{"compound": "USiO4", "space_group": "I4_1/amd", "method": "r²SCAN+U", "volume per atom [Å³ per atom]": 12.8, "experimental value": "volume = 12.77 Å³/atom (diffraction)"}
{"compound": "FrCsTe", "space_group": "Pnma", "method": "r²SCAN+rVV10", "volume per atom [Å³ per atom]": 49.2}
{"compound": "ReH3CO3", "space_group": "Pmn2_1", "method": "r²SCAN+rVV10", "volume per atom [Å³ per atom]": 12.0}
{"compound": "Cs3As", "space_group": "I4/m", "method": "r²SCAN+rVV10", "volume per atom [Å³ per atom]": 57.2, "experimental value": "Cs3As (P63cm): volume = 46.77 Å³/atom (293 K, diffraction)"}
{"compound": "monoclinic Sc2O3", "method": "DFT-PBE", "volume per atom [Å³ per atom]": 11.3, "experimental value": "Sc2O3 (Ia-3): volume = 11.96 Å³/atom (diffraction)"}
{"compound": "Hf9VIr3Si", "space_group": "P6_3/mmc", "method": "DFT-r2SCAN", "volume per atom [Å³ per atom]": 19.0}
{"compound": "Na4SiS4", "space_group": "P-43m", "method": "r²SCAN+rVV10", "volume per atom [Å³ per atom]": 22.5}
{"compound": "RbTl3Te4", "space_group": "C2/m", "method": "DFT-PBEsol", "volume per atom [Å³ per atom]": 33.0}